Calculated properties

tetragonal LaAlGe (lanthanum aluminum germanide) (I4₁md) by LDA (remark: doubtful) -> density of states within about 0.2 eV of the Fermi level 0.243 states/eV per atom
beta-SbO2 (C2/c) by PBEsol+D3(BJ) -> energy of formation -1.31 eV/atom; vs experimental value: Sb2O4 (phase not stated): formation enthalpy -209.8 kcal/mol, or -1.516 eV/atom (calorimetry)
trigonal Hf1 S4 Sn1 (P3̄m1) by HSEsol -> computed widest gap near the Fermi level 1.621 eV, computed gap between filled and empty levels 1.621 eV
rhombohedral Al3 As1 Ga2 P4 (R3m), (112̄0) slab, 3.9 Å film by PBEsol -> computed smallest direct gap 2.076 eV
YBaCuFeO5 (P4mm) by LDA -> largest spin moment on one atom 3.128 μB
rhombohedral Bi1 S1 Sb1 Te2 (R3m), ultrathin sheet, 3 layers by LDA (remark: doubtful) -> electron affinity 4.08 eV
Nb2AsP (Imm2) by SevenNet-l3i5 (machine-learned potential) -> volume 17.1 Å³/atom
rhombohedral C2 Ge1 Si1 (R3m), (112̄0) slab, 9.5 Å film by PET-OMAD-S (machine-learned potential) -> surface energy 2.07 J/m2
monoclinic C6 Hf2 Si3 Ti1 (Cm) by PBEsol (remark: doubtful) -> hole mass (harmonic mean over directions) 1.125 m_e
monoclinic Ge1 Ni1 Pt1 Si1 (P2₁/m) by PBE -> density of states within about 0.2 eV of the Fermi level 0.322 states/eV per atom
hexagonal gallium telluride, ultrathin sheet, 2 layers by LDA -> electron affinity 4.08 eV
Ag2CeYSe4 (C2/m) by B3LYP -> largest spin moment on one atom 0.994 μB
Pb2SSe (R-3m), (11-20) surface, 8.6 Å film by PBE -> ionization energy 4.69 eV
rhombohedral I2 K1 Na1 (R3̄m), (112̄0) slab, 7.1 Å film by r2SCAN -> electron affinity 1.56 eV
trigonal Cd1 O4 Zn3 (P3m1), neutral missing Zn atom (site 1 of 3), 32-atom cell by HSEsol -> computed widest gap near the Fermi level 1.064 eV, computed gap between filled and empty levels 0.217 eV, net spin moment of the cell 2 μB, largest spin moment on one atom 0.416 μB; vs experimental value: Cd1 O4 Zn3 (alloy, P63mc): band gap 2.46 eV (film, near-band-edge luminescence)
rhombohedral lithium niobate (R3c), W dopant on a Nb site, 1 in 8 by LDA (remark: doubtful) -> net spin moment of the cell 0.330 μB, largest spin moment on one atom 0.067 μB